Compound	Symmetry	System	Theory	Result	measured
monoclinic In2 O4 Si1 Zn1	C2/m, No. 12	under biaxial strain of +3% in the (001) plane	r2SCAN	maximum first-shell bond length around indium 2.397 Å; lattice strain Δd/d0 of the (001) planes -1.705 %	-
SrMg2Sb2O8	P-3	-	MACE-MPA-0 (machine-learned potential)	ΔEf -2.13 eV/atom	-
tetragonal Al1 O2 S1 Y1	P4mm, No. 99	(001) biaxial strain, ε∥ = -3.6%, ε⊥ = 0	LAK	theoretical lowest direct bandgap 4.386 eV	-
orthorhombic La1 N2 O1 Ta1	Fmmm, No. 69	(001) biaxial strain, ε∥ = +1.5%, ε⊥ = 0	PBE0	theoretical VBM–CBM gap 2.20 eV	unstrained La1 N2 O1 Ta1 (perovskite): optical gap 2.0 eV (powder, 298 K, diffuse reflectance onset)
rhombohedral Cu1 Pd2 Sn4	R-3m, No. 166	under biaxial strain of +2% in the (11-20) plane	PET-MAD-S 1.6 (machine-learned potential)	E_strained − E_unstrained 4.380 meV per atom; avg. in-plane stress (+ = tension) 1.646 GPa	-
Nb6PdGa	P3	-	MACE-MPA-0 (machine-learned potential)	ΔEf -0.20 eV/atom	-
rhombohedral C2 O1 P1 Zr4	R-3m, No. 166	-	r2SCAN	D(E) averaged from about 0.2 eV below to about 0.2 eV above EF 0.318 states/eV per atom	-
cubic Ta	Im-3m, No. 229	under biaxial strain of -0.5% in the (111) plane	LDA	volume 17.1 Å3/atom	unstrained Ta (Im-3m): volume 18.06 Å³/atom (diffraction)
B5N4As	Imm2	-	PET-MAD-S 1.6 (machine-learned potential)	GH 267.9 GPa; Young's modulus (Voigt–Reuss–Hill average) 615.0 GPa; Hill-averaged Poisson ratio 0.148; Vickers hardness (empirical model) 40.45 GPa; polycrystalline longitudinal sound velocity 12.27 km/s; transverse wave speed cT in a polycrystalline solid 7.890 km/s	-
Li10SiP2Se12	P42mc	-0.5% uniaxial strain along [100]	PET-OMat-S (machine-learned potential)	E_strained − E_unstrained 0.043 meV per atom; applied uniaxial stress (σ > 0 for tension) -0.127 GPa	-
cubic Cr1 Si1	P2_13, No. 198	under biaxial strain of +3% in the (110) plane	PET-OMat-S (machine-learned potential)	E_strained − E_unstrained 23.14 meV per atom; avg. in-plane stress (+ = tension) 9.719 GPa	-
tetragonal Cr1 V3	P4/nmm, No. 129	-	SevenNet-l3i5 (machine-learned potential)	volume 12.9 Å3/atom	-